First-principles data

Crystal & Space group & Method & Calculated energy gap [eV] & experiment \\
\hline
strontium hexaboride & Pm-3m & DFT-PBE & 0.00 & band gap = 1.15 eV (cubic hexaboride, single crystal, ARPES) \\
LaCrSbO$_6$ & C2/c & r²SCAN+U & 1.11 & - \\